{"formula": "cubic Au1 Li2 Pd1", "sg": "Fm-3m, #225", "xc": "LDA", "remark": "without LO-TO splitting", "highest optical phonon frequency at Γ [cm-1]": 456}
{"formula": "Cu2Se", "sg": "Pn-3m", "xc": "revPBE", "calculated E_gap [eV]": 1.7, "experimental value": "Cu2Se (phase not stated): band gap = 1.2 eV"}
{"formula": "rhombohedral ordered GaP₀.₅As₀.₅", "sg": "R3m, #160", "case": "at the lattice parameters of In₂PAs", "xc": "PBEsol", "remark": "doubtful", "elastic stiffness constant C44 [GPa]": 30.48, "Poisson's ratio (Voigt–Reuss–Hill average)": -0.012, "aggregate compressional wave velocity V_P [km s⁻¹]": 4.068, "shear sound speed (polycrystalline) [km s⁻¹]": 2.893, "Debye temperature from elastic constants [K]": 311.9}
{"formula": "hexagonal Hf1 S2", "sg": "P6₃mc, #186", "xc": "SCAN", "remark": "doubtful: it includes the strain energy of another functional's geometry", "enthalpy of formation [eV/atom]": -1.8}
{"formula": "wurtzite AlSb", "xc": "PBE", "enthalpy of formation [eV/atom]": -0.2, "experimental value": "AlSb (cubic, F-43m): formation enthalpy = -50.2 kJ/mol (298 K)"}
{"formula": "orthorhombic Si1 Ti1", "sg": "Cmmm, #65", "case": "uniaxial strain ∥ [100]: -1%", "xc": "PBE", "unit-cell parameter a [Å]": 3.621, "unit-cell parameter b [Å]": 4.220, "unit cell dimension c [Å]": 3.817, "ρ_calc [g/cm³]": 4.325, "⟨d_NN⟩ [Å]": 2.631, "shortest Ti–X distance (X in the first shell) [Å]": 2.631, "experimental value": "unstrained Si1 Ti1 (FeB type, Pnma): density = 4.34 g/cm³"}
{"formula": "cubic Bi1 Ca1 Hf1 O6 Sr1", "sg": "F-43m, #216", "xc": "PBE", "mean density of states in a window of roughly ±0.2 eV centred on E_F [states/eV per atom]": 0.218}
{"formula": "orthorhombic ordered Mg₀.₂₅Zn₀.₇₅O", "sg": "Pmm2, #25", "case": "at 20 GPa", "xc": "PBEsol", "distance from Mg to its farthest first-shell neighbor [Å]": 1.891, "relative volume change [%]": -10.67}
{"formula": "monoclinic Nb1 O8 Ta1 V2", "sg": "Pm, #6", "xc": "revPBE", "mean density of states in a window of roughly ±0.4 eV centred on E_F [states/eV per atom]": 0.379, "spin polarization near E_F [%]": 77.57, "largest local magnetic moment (spin contribution) [Bohr magnetons]": 1.783}
{"formula": "tetragonal Al1 C1 Mn2 Sc1", "sg": "P4/mmm, #123", "case": "spin-paired calculation", "xc": "MS2", "remark": "doubtful: it includes the strain energy of another functional's geometry", "energy difference ΔE with respect to the ferromagnetically initialised state [meV per Mn atom]": 202.9}
{"formula": "trigonal N3 Nb1 Ta1 V1", "sg": "P3m1, #156", "case": "at 4 GPa", "xc": "PBE", "mean density of states in a window of roughly ±0.4 eV centred on E_F [states/eV per atom]": 0.298}
{"formula": "greenockite (CdS)", "xc": "PBE", "atomic volume [Å³ per atom]": 26, "experimental value": "volume = 25.12 Å³/atom (diffraction)"}